r2SCAN+D4 gives terbium iron garnet (Tb₃Fe₅O₁₂) an elastic constant C33 of 279 GPa, an elastic constant C44 of 75.4 GPa and an elastic constant C66 of 75.4 GPa.
As measured, Mn3Al2Si3O12 (Ia-3d) has a C44 of 95.2 GPa (spessartite, garnet, single crystal, 298 K, 95 mol% spessartite). vdW-DF-cx predicts that Mn3Al2Si3O12 [Ia-3d] has an elastic constant C33 of 286 GPa, an elastic constant C44 of 81.5 GPa and an elastic constant C66 of 81.5 GPa.
rev-vdW-DF2 gives CeCu₂Si₂ [I4/mmm, No. 139] an elastic constant C33 of 192 GPa, an elastic constant C44 of 91.5 GPa and an elastic constant C66 of 68.0 GPa.
Experimentally, CoSi (P213) has a C44 of 115.9 GPa (single crystal, 300 K). vdW-DF3-opt2 predicts that B20 CoSi [P2₁3, No. 198] has an elastic constant C33 of 374 GPa, an elastic constant C44 of 122 GPa and an elastic constant C66 of 122 GPa.
vdW-DF2 predicts that cattierite (CoS₂) has an elastic constant C33 of 124 GPa, an elastic constant C44 of 54.6 GPa and an elastic constant C66 of 54.6 GPa.
AM05 predicts that smithsonite (ZnCO₃) has an elastic constant C33 of 151 GPa, an elastic constant C44 of 39.3 GPa and an elastic constant C66 of 66.8 GPa.
HSEsol gives chalcopyrite ZnSiP2 [I-42d] an elastic constant C33 of 151 GPa, an elastic constant C44 of 76.8 GPa and an elastic constant C66 of 74.6 GPa.
In the lab, EuB6 (Pm-3m) shows a C44 of 60 GPa (single crystal, 200 K, ultrasonic). HSE06 predicts that EuB6 [Pm-3m] has an elastic constant C33 of 446 GPa, an elastic constant C44 of 74.3 GPa and an elastic constant C66 of 74.3 GPa.
Experimentally, LiIn (Fd-3m) has a C44 of 26.66 GPa (single crystal, 293 K, ultrasonic). vdW-DF-cx gives B32 LiIn an elastic constant C33 of 40.6 GPa, an elastic constant C44 of 30.4 GPa and an elastic constant C66 of 30.4 GPa.
B3LYP predicts that scheelite-type HfGeO₄ has an elastic constant C33 of 307 GPa, an elastic constant C44 of 80.0 GPa and an elastic constant C66 of 121 GPa.
In the lab, CdF2 (Fm-3m) shows a C44 of 21.8 GPa (cubic). optB86b-vdW predicts that fluorite CdF₂ [Fm3̄m, No. 225] has an elastic constant C33 of 177 GPa, an elastic constant C44 of 20.0 GPa and an elastic constant C66 of 20.0 GPa.
r2SCANh gives Ti2GeC MAX phase [P63/mmc] an elastic constant C33 of 314 GPa, an elastic constant C44 of 133 GPa and an elastic constant C66 of 113 GPa.